Computed values

[r2SCAN meta-GGA] Ba3In2O5F2 (I4/mmm): pressure coefficient of the highest-frequency mode = 8.6 cm-1/GPa, Grueneisen coefficient of the highest-lying vibrational mode = 1.21, min. Grüneisen γ (modes ≥ 50 cm-1) = 0.2, bulk modulus = 96 GPa
[r2SCAN meta-GGA] α-molybdenum diboride (No. 191): pressure coefficient of the highest-frequency mode = 3.5 cm-1/GPa, Grueneisen coefficient of the highest-lying vibrational mode = 1.27, min. Grüneisen γ (modes ≥ 50 cm-1) = 1.18, bulk modulus = 310 GPa; vs expt.: bulk modulus = 317 GPa (powder, synchrotron XRD in a diamond anvil cell to 32.1 GPa)
[r²SCAN+U] BaNiTeO6 (P312): pressure coefficient of the highest-frequency mode = 4.7 cm-1/GPa, Grueneisen coefficient of the highest-lying vibrational mode = 0.70, min. Grüneisen γ (modes ≥ 50 cm-1) = -0.1, bulk modulus = 103 GPa
[r2SCAN meta-GGA] Al₃GaN₄ (No. 8): pressure coefficient of the highest-frequency mode = 4.1 cm-1/GPa, Grueneisen coefficient of the highest-lying vibrational mode = 1.15, min. Grüneisen γ (modes ≥ 50 cm-1) = -0.1, bulk modulus = 208 GPa